Crystal & Space group & System & Functional & Remark & Result & experimental value \\
\hline
Mg2Co3Ga9 & Cmcm & - & GGA-PBE & - & E$_{f}$ -0.2 eV/atom & - \\
monoclinic K$_{2}$LiMn$_{3}$F$_{12}$ & C2/m, no. 12 & - & PBE+U & - & cell volume per atom 16 A^3/atom & - \\
κ-Fe$_{3}$AlC & - & ε$_{biax}$ = -2.25% in the (110) plane, all other strains zero & GGA-PBEsol & - & calculated energy band gap 0.0 eV & - \\
rhombohedral Co$_{3}$PtSi$_{4}$ & R3, no. 146 & - & GGA-PBEsol & - & density of states within about 0.2 eV of the Fermi energy 0.442 states/eV per atom & - \\
tetragonal ordered Ge$_{0.5}$Si$_{2.5}$N$_{4}$ & I$\bar{4}$, no. 82 & ε$_{biax}$ = +3% in the (001) plane & SevenNet-l3i5 (machine-learned potential) & - & cell volume per atom 10 A^3/atom & - \\
orthorhombic FeCoB$_{2}$ & Amm2, no. 38 & - & LDA & doubtful & E$_{f}$ -0.5 eV/atom & - \\
orthorhombic ordered Mg$_{0.75}$Zn$_{0.25}$O & Pmmm, no. 47 & +3.38% shear deformation between [001] and [100] & GGA-PBE & - & harmonic mean of the directional hole effective masses 1.566 m_e; energy difference ΔE with respect to the unstrained lattice 2.385 meV/atom; shear stress component 2.327 GPa & - \\
SnGeSi4 & Imm2 & - & r²SCAN & - & calculated direct band gap 0.471 eV & - \\
ZnSc2O4 & Fd-3m & -2% biaxial strain in the (001) plane & rigid-ion Morse (force field) & - & cell volume per atom 12 A^3/atom & - \\
tetragonal ordered PbHf$_{0.5}$Ti$_{0.5}$O$_{3}$ & P4mm, no. 99 & - & SevenNet-0 (machine-learned potential) & - & G$_{H}$ 43.05 GPa; aggregate Young's modulus Y (VRH) 112.9 GPa; total-energy difference E − E_Amm2 -10.39 meV/atom & - \\
rhombohedral CoCu$_{3}$ & R$\bar{3}$m, no. 166 & - & EAM (force field) & without LO-TO splitting & highest optical phonon frequency at Γ 290 1/cm & - \\
Cd3SSeTe & P3m1 & - & Stillinger-Weber (force field) & - & cell volume per atom 29 A^3/atom & - \\
Ta3W2Al5 & P4/mmm & - & WC & - & density of states within about 0.2 eV of the Fermi energy 0.570 states/eV per atom & - \\
cubic ZnTe & F$\bar{4}$3m, no. 216 & ε$_{biax}$ = +3.6% in the (001) plane & WC & - & electron effective mass m* 0.06 m_e & unstrained ZnTe (F-43m): electron mass 0.13 m_e \\
orthorhombic In$_{2}$AlP$_{2}$Sb & Imm2, no. 44 & ε$_{biax}$ = -0.75% in the (100) plane & PET-OMAD-S (machine-learned potential) & without LO-TO splitting & highest optical phonon frequency at Γ 375 1/cm & - \\
Lu6ZnInC2 & P4/mmm & - & PET-MAD-S 1.6 (machine-learned potential) & - & minimum optical phonon frequency ω$_{min}$ at the Γ point (imaginary modes negative) 62.89 1/cm & - \\